DFT results

AM05 gives SrFI (space group No. 129) an atomic volume of 28.3 Å3/atom. GGA-PBEsol gives PbGeSi2O8 (space group No. 71) an atomic volume of 9.7 Å3/atom. PET-MAD-S 1.6 (machine-learned potential) predicts that tin lead silicide (Sn2Pb3Si3) (space group No. 35) (remark: without LO-TO splitting) has an ω_max(Γ) of 394 cm-1. rev-vdW-DF2 gives ordered Hf0.5Zr0.5SnSe4 (space group No. 119) an atomic volume of 28.1 Å3/atom. MACE-MPA-0 (machine-learned potential) gives Pd2AuIn4 intermetallic (space group No. 12) (+3% [010]/[001] shear strain) a total energy per atom referenced to zero strain of 1.470 meV atom⁻¹ and a shear stress of 0.697 GPa. HSE06 gives lithium cadmium tin bromide (Li2CdSnBr6) (space group No. 146) (-0.75% (10-10) biaxial strain) a lowest optical phonon frequency at Γ (imaginary shown as negative) of 47.43 cm-1. Tersoff (force field) gives carborundum (space group No. 156) (+3% (11-20) biaxial strain) a lowest optical phonon frequency at Γ (imaginary shown as negative) of 189.7 cm-1. SevenNet-l3i5 (machine-learned potential) gives ordered K0.5Na0.5MgSi2O5F (space group No. 12) a ΔHf of -2.84 eV per atom. MACE-MPA-0 (machine-learned potential) predicts that ordered In1.5Al0.5NSb (space group No. 6) has a bulk modulus B0 of 58 GPa. rVV10 predicts that niobium selenide (Nb2Se) (space group No. 129) has a density of states within about 0.4 eV of the Fermi energy of 0.629 states/eV per atom. HISS gives ordered Ga0.8Al0.2As0.4Sb0.6 (space group No. 44) a calculated bandgap of 1.13 eV. GGA-PBEsol predicts that magnesium indium aluminum telluride (MgInAlTe4) (space group No. 82) (+2% axial strain in the [100] direction) (remark: without LO-TO splitting) has an ω_max(Γ) of 318 cm-1. r2SCAN+rVV10 predicts that lithium strontium silver oxide (LiSr2AgO4) (space group No. 123) (-3% axial strain in the [001] direction) has an atomic volume of 13.4 Å3/atom. GGA-PBEsol predicts that LiIn2SbTe2 (space group I-4m2) (-0.75% biaxial strain in the (110) plane) has an atomic volume of 32.8 Å3/atom. OFR2 gives ordered Mg0.4Cd0.6Se (space group No. 166) an atomic volume of 21.5 Å3/atom. GGA-PBEsol predicts that ScRhFeCd intermetallic (space group No. 216) has a ΔHf of -0.16 eV per atom. r²SCAN predicts that zinc blende boron monophosphide has a unit cell dimension a of 4.532 Å, a density of 2.982 g/cm3, a mean nearest-neighbour (NN) spacing of 1.962 Å and a minimum B–neighbor distance d_min of 1.962 Å. In the lab, it shows a = 4.538 Å (zinc blende, single crystal, 100 K, single-crystal XRD) and a density of 2.97 g/cm³ (cubic). N12 gives zinc(II) oxide (space group No. 160) a calculated bandgap of 1.27 eV. Measurements on ZnO (wurtzite, P63mc) find a band gap of 3.2 eV. HISS gives LaSeO3Cl (space group No. 11) (remark: without LO-TO splitting) an ω_max(Γ) of 923 cm-1. GGA-PBEsol gives Sn2GeSi (space group Pmm2) an atomic volume of 27.7 Å3/atom. r²SCAN predicts that palladium (space group No. 225) (+1.6% axial strain in the [111] direction) has a unit cell dimension a of 3.916 Å, a density of 11.78 g/cm3, a mean nearest-neighbour (NN) spacing of 2.749 Å, a minimum distance from Pd to its nearest neighbors of 2.749 Å, a maximum distance from Pd to its first-shell neighbors of 2.788 Å and a mean transverse normal strain of -0.529 %. In the lab, unstrained Pd (Fm-3m) shows a density of 12.02 g/cm³ (wrought metal). In the lab, unstrained Pd (cubic, Fm-3m) shows a = 3.89 Å. HSE06 predicts that Mg2HgSn intermetallic (space group No. 225) has an atomic volume of 22.6 Å3/atom. BEEF-vdW predicts that cadmium lead phosphide (CdPbP2) (space group No. 122) has an atomic volume of 28.4 Å3/atom. r²SCAN gives ordered Al0.5Ga1.5NAs (space group No. 156) (P = 4 GPa) a density of states within about 0.2 eV of the Fermi energy of 0.063 states/eV per atom.